We ran PBEsol on BaSrGa4 (#47) (fixed BaCaGa4 cell) and found that its calculated band gap is 0.00 eV.
When NbW (I41/amd) (-3% biaxial strain in the (110) plane) is calculated with SevenNet-l3i5 (machine-learned potential), the strain energy is 28.33 meV atom⁻¹ and the mean in-plane stress (negative in compression) is -9.537 GPa.
We ran PBE on ZrMoSi2 (#166) and found that its ⟨ρλ⟩ (orientational average) is 15.40 10⁻¹⁶ Ω m², its ρ0λ within the basal plane is 11.97 10⁻¹⁶ Ω m², its c-axis resistivity–mean free path product is 36.05 10⁻¹⁶ Ω m², its Poisson's ratio from the Hill-averaged bulk and shear moduli is 0.361, its polycrystalline longitudinal sound velocity is 5.854 km/s and its vt (polycrystal) is 2.732 km/s.
We ran PBE on AlIn (#123) (+3% uniaxial strain parallel to [001]) (remark: without LO-TO splitting) and found that its highest-frequency Γ mode without LO–TO splitting is 191 cm⁻¹.
When a 2D form of Hf2Zr2Se4Te3S (uniaxial ε = -2% along the shortest lattice translation) is calculated with PBEsol, the lattice parameter along the a axis is 7.360 Å, the cell length b is 13.08 Å, the nearest-neighbor distance averaged over all atoms is 2.659 Å, the out-of-plane distance between the outermost atoms is 3.468 Å, the minimum distance from Hf to its nearest neighbors is 2.508 Å and the distance from Hf to its farthest first-shell neighbor is 2.891 Å.
When Mg3Zn3SSe5 (#8) (+2.25% (001) biaxial strain) is calculated with r²SCAN, the hole conductivity effective mass (directional harmonic mean) is 0.452 mₑ, the strain energy is 8.000 meV atom⁻¹ and the mean in-plane stress (negative in compression) is 2.377 GPa.
When LaN3O6 (#160) (-1.2% (0001) biaxial strain) is calculated with MACE-MPA-0 (machine-learned potential) (remark: doubtful: it relaxed to a cell whose proportions differ from the given one's by over 8%), the strain energy is 1.120 meV atom⁻¹ and the mean in-plane stress (negative in compression) is -1.052 GPa.
We ran PW91 on Hg3Bi2 (Pn-3m) (remark: doubtful) and found that its N(E) within ~0.2 eV of EF is 0.572 states/eV per atom.
When AuAg2In (#156) (-1.2% (11-20) biaxial strain) is calculated with PBE, the lattice parameter along the a axis is 3.078 Å, the unit-cell edge length c is 9.316 Å, the calculated density is 11.26 g/cm^3, the nearest-neighbor distance averaged over all atoms is 2.905 Å, the minimum distance from In to its nearest neighbors is 2.949 Å and the distance from In to its farthest first-shell neighbor is 3.161 Å.
We ran optB88-vdW on rocksalt gallium monophosphide and found that its calculated band gap is 0.00 eV. In experiments on GaP (F-43m), the band gap is 2.26 eV (approximate).
When WMoSe2Te2 (#11) is calculated with PBE+D3(BJ), the volume per atom is 22.5 Å³ per atom.
When Fe2PdNi (P4/mmm) (+1.5% biaxial strain in the (001) plane) is calculated with PBEsol, the lattice parameter along the a axis is 3.669 Å, the unit-cell edge length c is 3.623 Å, the calculated density is 9.425 g/cm^3, the nearest-neighbor distance averaged over all atoms is 2.578 Å, the minimum distance from Fe to its nearest neighbors is 2.578 Å and the distance from Fe to its farthest first-shell neighbor is 2.594 Å.
We ran r²SCAN on RhCo2 (#164) (remark: without LO-TO splitting) and found that its highest-frequency Γ mode without LO–TO splitting is 266 cm⁻¹.
When MgO (Fm-3m) is calculated with LDA, the volume per atom is 9.1 Å³ per atom. Measurements on it find a volume of 9.34 Å³/atom (diffraction).
When lead monosulfide (PbS) (#194) is calculated with r²SCAN, the volume per atom is 26.7 Å³ per atom. In the lab, PbS (Fm-3m) shows a volume of 26.06 Å³/atom (250 K, diffraction).
We ran r2SCAN+D3(BJ) on SnGeS2Se2 (#6) and found that its volume per atom is 23.0 Å³ per atom.
We ran SCAN on HAuO2 (Pnnm) (at 10 GPa) (remark: doubtful: it includes the strain energy of another functional's geometry) and found that its ΔH relative to Pmn21 is 12.30 meV atom⁻¹.
We ran LDA on a 2D form of lead monotelluride (PbTe) and found that its electron affinity (EA) is 3.52 eV.
We ran GFN1-xTB (tight binding) on SnGe (#186) and found that its volume per atom is 28.3 Å³ per atom.
We ran PBE on Cs2PbSnBr6 (#123) and found that its ΔEf is -1.35 eV per atom.
When a 2D form of Cd2SSe is calculated with HSE06 (remark: doubtful), the electron affinity (EA) is 4.33 eV.
When Li3Ni2VO6 (#12) is calculated with PBE+U, the volume per atom is 9.1 Å³ per atom.
We ran rev-vdW-DF2 on TiTaSiGe (#47) (-1% (001) biaxial strain) and found that its N(E) within ~0.2 eV of EF is 0.467 states/eV per atom, its strain energy is 1.798 meV atom⁻¹ and its mean in-plane stress (negative in compression) is -1.896 GPa.
We ran PET-OMAD-S (machine-learned potential) on MgCd4S4Se (I-4m2) and found that its minimum optical phonon frequency ω_min at the Γ point (imaginary modes negative) is 35.40 cm⁻¹.